## W2TeO9 (P4/mmm, No. 123), under biaxial strain of +2% in the (001) plane
r2SCAN results
remark: doubtful
strain energy per atom: 20.67 meV atom⁻¹

## Ba2MnHgS4 (P4/mmm), +4.5% shear strain between [100] and [001]
HSE06 results
net spin moment: 0.61 μ_B/atom

## sodium telluride (Fm-3m, No. 225), +0.8% strain applied along the [111] axis
PBE results
lattice constant a: 7.350 Å
density: 2.904 g cm⁻³
mean NN distance: 3.178 Å
minimum distance from Na to its nearest neighbors: 3.178 Å
first-shell Na bond distance (max.): 3.197 Å
strain averaged over the two transverse directions: -0.192 %
observed: unstrained Na2Te (Fm-3m): density 2.9 g/cm³; unstrained Na2Te (antifluorite, Fm-3m): a = 7.329 Å

## Fe2CuNi (P3m1, No. 156)
EAM (force field) results
remark: without LO-TO splitting
ω_max(Γ): 270 cm-1

## Fe5Mo3 (Im-3m, No. 229), under biaxial strain of +3.6% in the (111) plane
PBE results
average volume per atom: 13.7 Å³ per atom

## SiGe (P-6m2, No. 187), (0001) biaxial strain, ε_∥ = +1.6%, ε_⊥ = 0
r2SCAN results
remark: doubtful
mean high-frequency relative permittivity: 13.14

## Sr2NiMoO6 (Fm-3m), at 4.5 GPa
vdW-DF-cx results
net spin moment: 0.20 μ_B/atom

## CrTiCN (Cm, No. 8), under biaxial strain of +3.6% in the (001) plane
SCAN results
density of states within about 0.4 eV of the Fermi energy: 0.119 states/eV per atom
max. atomic spin moment m_s: 2.399 μ_B

## Sb2Se2Te, sheet, +0.75% biaxial strain in its plane
PBEsol results
CBM effective mass: 0.10 m_0

## L10 IrMn, under biaxial strain of -2.4% in the (110) plane
SevenNet-l3i5 (machine-learned potential) results
average volume per atom: 12.7 Å³ per atom
observed: unstrained IrMn (P4/mmm): volume 13.53 Å³/atom (diffraction)

## LaTiFe4Si4 (C2/m, No. 12), +3% strain applied along the [010] axis
PET-OMat-S (machine-learned potential) results
strain energy per atom: 6.378 meV atom⁻¹
applied uniaxial stress (σ > 0 for tension): 4.767 GPa

## Pd4GeSi (P-6m2, No. 187), under an applied pressure of 3 GPa
revPBE results
density of states within about 0.2 eV of the Fermi energy: 0.496 states/eV per atom

## TiVO4 (I-4m2, No. 119), under biaxial strain of +2.4% in the (110) plane
PBEsol results
density of states within about 0.2 eV of the Fermi energy: 0.537 states/eV per atom
spin polarization near the Fermi level: 92.07 %
max. atomic spin moment m_s: 0.761 μ_B
strain energy per atom: 7.834 meV atom⁻¹
average in-plane stress (tensile positive): 4.772 GPa

## WMoS4 (Pm, No. 6), under biaxial strain of +1.5% in the (001) plane
PBE+D3(BJ) results
remark: doubtful
CBM effective mass: 0.58 m_0

## HfO2 (P42/nmc), at 20 GPa
GW (G0W0@PBE) results
calculated bandgap: 6.04 eV
observed: HfO2 (phase not stated) at ambient pressure: band gap 6.0 eV

## Cr3SiO8 (Pmmm, No. 47)
PBE results
E_f: -2.04 eV per atom